BaSn3 [P6_3/mmc] / r²SCAN+rVV10 / volume per atom: 32 Å3/atom [observed: volume = 30.93 Å³/atom (120 K, diffraction)]
BiPdNbO5 [Pm] / r²SCAN+rVV10 / magnetization M: 0.0 μ_B/atom
In3Se3Cl [P3m1] / HSE06+D3 / magnetization M: 0.0 μ_B/atom
HgMoO4 [Pmn2_1] / r²SCAN / magnetization M: 0.0 μ_B/atom